* monoclinic Sb2S3 (No. 12), As(S) center (3-fold site), 1 out of 18: DFT (LDA) energy of substitution 1.07 eV
* hexagonal ZrCl3 (No. 193), V(Zr)[0] center, 24-site supercell: PBE+D3(BJ) mean radial displacement of the defect's first coordination shell (positive outward) 0.038 Å, largest displacement of a host atom 0.429 Å
* Cu3Ni (Pm-3m): DFT-PBEsol density of states N(E) averaged over approximately EF ± 0.4 eV 0.559 states/eV per atom, G_VRH 60.96 GPa, isotropic Young's modulus in the Voigt–Reuss–Hill (VRH) scheme 164.7 GPa, enthalpy of mixing ΔH_mix with respect to pure Fm-3m copper and Fm-3m nickel 14.80 meV per atom, ν (Hill average) 0.351, longitudinal wave velocity of the polycrystalline aggregate 5.314 km/s
* GeSb2Te4, neutral Te vacancy (next to 3 Ge and 3 Sb) in a sheet, 28-atom cell: HSE06@PBE (remark: doubtful) EA 4.02 eV
* TlAg (Pm-3m): DFT-PBE calculated electronic band gap 0.00 eV
* monoclinic ZnMg3O4(010) slab (No. 12), 7.5 Å thick: DFT-PBEsol ionisation energy 4.64 eV
* orthorhombic ZnMgO2 (No. 31): DFT-PBEsol unit-cell parameter a 3.265 Å, lattice parameter b 5.468 Å, c 5.532 Å, mass per unit volume 4.091 g/cm³, ⟨dNN⟩ 1.946 Å, average nearest-neighbor distance around Zn (CN = 4) 1.978 Å
* monoclinic Ga2InAlSb4 (No. 8): PBE+D3(BJ) average volume per atom 30.7 A^3/atom
* orthorhombic ZrNa3F8 (No. 63), V(F)[0] center (next to 1 Na and 1 Zr), 24-site supercell: BLYP total spin magnetic moment of the cell 1 μ_B, largest atomic spin magnetic moment 0.419 μ_B
* monoclinic Al5Ni2 (No. 12), Al(Ni)[0] center, 28-site supercell: TPSS density of states N(E) averaged over approximately EF ± 0.4 eV 0.334 states/eV per atom
* β-MnB(001) slab, 4.1 Å thick: DFT-PBE (remark: doubtful) calculated electronic band gap 0.00 eV [experiment: bulk MnB (Pnma): band gap 0 eV (a metal, no gap)]
* Sr3Ca3Au2ZnHg (Amm2): DFT-PBEsol density of states N(E) averaged over approximately EF ± 0.4 eV 0.692 states/eV per atom, ΔH_mix relative to Sr3Ca3Au2Hg2 (Amm2) and Sr3Ca3Au2Zn2 (Amm2) 0.483 meV per atom
* tetragonal Ru2PbSrO6 (No. 121): DFT-PBEsol formation energy -1.44 eV atom⁻¹
* NaCdP (P63mc), neutral P interstitial, 24-atom cell, from the pure elements: DFT (r2SCAN) formation energy E_f 1.11 eV
* SnTiS4, (110)-oriented slab, thickness t ≈ 8 Å (ordered-cell indices): DFT (r2SCAN) ionisation energy 6.32 eV
* cubic BiNa3(110) slab, 8.1 Å thick: DFT (LDA) (remark: doubtful: it includes the strain energy of another functional's geometry) E_surf 0.49 J/m^2
* cubic Pb3MgCa4Ge4 (No. 215): DFT-PBE (remark: doubtful: the cell and its end members may not have kept one structure) ΔH_mix relative to CaMgGe (F-43m) and CaPbGe (F-43m) 21.97 meV per atom
* Al (Fm-3m): DFT (LDA) average volume per atom 15.9 A^3/atom [experiment: volume 16.60 Å³/atom (diffraction)]
* triclinic Sb4SeTe5 (No. 2), Sb(i)[0] center, 30-site supercell: r2SCAN+D3(BJ) largest displacement of a host atom 2.606 Å
* baddeleyite-type TaNO(001) slab, 7.7 Å thick: DFT-PBEsol ionisation energy 6.96 eV
* GaP(110) slab, 9.6 Å thick: DFT-PBEsol ⟨dNN⟩ 2.336 Å, extent of the slab's atomic coordinates along the surface normal 8.102 Å, minimum distance between any two atoms 2.317 Å
* HfO2 (P42/nmc), Si substituting for Hf, under +3% of biaxial strain in the (001) plane, 25% Si: GW (G0W0@PBE) calculated largest gap near EF 5.446 eV, calculated energy of the lowest unoccupied state relative to the highest occupied state 5.446 eV [experiment: undoped HfO2 (phase not stated): band gap 6.0 eV]
* trigonal Sn2HfS5Se (No. 156): DFT (LDA) calculated largest gap near EF 0.509 eV, calculated energy of the lowest unoccupied state relative to the highest occupied state 0.509 eV
* monoclinic Te2S (No. 5): MACE-MPA-0+D3(BJ) (machine-learned potential) (remark: doubtful: this method may have relaxed the cell to another structure than the given one) average volume per atom 25.6 A^3/atom
* cubic Ga3InSb4 (No. 215): PET-MAD-S 1.6+D3(BJ) (machine-learned potential) longitudinal wave velocity of the polycrystalline aggregate 3.826 km/s, transverse sound velocity vt of the polycrystalline aggregate 2.144 km/s, elastic Debye temperature θD 228.8 K
* monoclinic Co4ZrCaSi4(010) slab (No. 12), 5.7 Å thick: PW91 density of states N(E) averaged over approximately EF ± 0.2 eV 0.781 states/eV per atom
* hexagonal Ru3LaGe2 (No. 191): DFT (r2SCAN) density of states N(E) averaged over approximately EF ± 0.4 eV 0.843 states/eV per atom
* monoclinic SnSi2 (No. 12), Sn(Si)[0] center (next to 3 Si and 1 Sn), 36-site supercell: hybrid DFT (HSE06) (remark: doubtful: the step to a band edge, which was taken from another method's bands, may not hold here) calculated largest gap near EF 0.829 eV, calculated energy of the lowest unoccupied state relative to the highest occupied state 0.829 eV
* monoclinic Al6FeMo (No. 12): DFT-PBEsol average volume per atom 14.2 A^3/atom
* CaC2-type SrC2(110) slab, 11.6 Å thick: DFT-PBEsol calculated electronic band gap 1.60 eV
* rhombohedral GaInSSe (No. 160): HSE06@PBE calculated lowest direct band-gap energy E_dir 1.347 eV
* tetragonal Al3Ga2PAs4(100) slab (No. 119), 8.0 Å thick: DFT-PBEsol ⟨dNN⟩ 2.410 Å, extent of the slab's atomic coordinates along the surface normal 6.684 Å, minimum distance between any two atoms 2.338 Å